First-principles data

Na₂PtH₄ (sodium platinum hydride) (space group I4/mmm, tetragonal), +1% isotropic strain within the (001) plane; PET-OMAD-S (machine-learned potential); average volume per atom 13 Å³/atom; vs measured: unstrained Na2PtH4 (I4/mmm): volume 13.49 Å³/atom (diffraction)
zinc-blende CdTe (space group F4̄3m, cubic), +1% isotropic strain within the (001) plane; PBE+SOC; hole conductivity effective mass (directional harmonic mean) 0.100 m_0; vs measured: unstrained CdTe (F-43m): hole mass 0.63 m_e
sinoite (Si₂N₂O), at 4 GPa; r²SCAN; m_e* 0.46 m_0
alpha-Sn (space group Fd-3m), at 6 GPa; PBEsol; bulk modulus K 69 GPa; vs measured: Sn (diamond cubic (alpha), Fd-3m) at ambient pressure: bulk modulus 43 GPa
calcite-type GaBO₃ (space group R3̄c, rhombohedral); PET-OMAD-S (machine-learned potential); bulk modulus K 197 GPa
Ca3Al2Si2 (space group Immm); PBEsol; DOS near E_F (about ±0.2 eV) 0.288 states/eV per atom; isotropic shear modulus μ (Hill approximation) 37.08 GPa; Hill-averaged Young's modulus 90.02 GPa; ν_H 0.214; polycrystalline longitudinal elastic wave velocity v_l 6.665 km s⁻¹; transverse elastic wave velocity in the polycrystal 4.021 km s⁻¹
hcp Zn; PW91 (remark: doubtful); DOS near E_F (about ±0.2 eV) 0.175 states/eV per atom
MgCaGe₂O₆ (space group R3̄, rhombohedral); PBEsol; isotropic shear modulus μ (Hill approximation) 63.32 GPa; Hill-averaged Young's modulus 160.1 GPa; elastic constant C11 287.5 GPa; elastic constant C12 84.81 GPa; elastic constant C13 35.57 GPa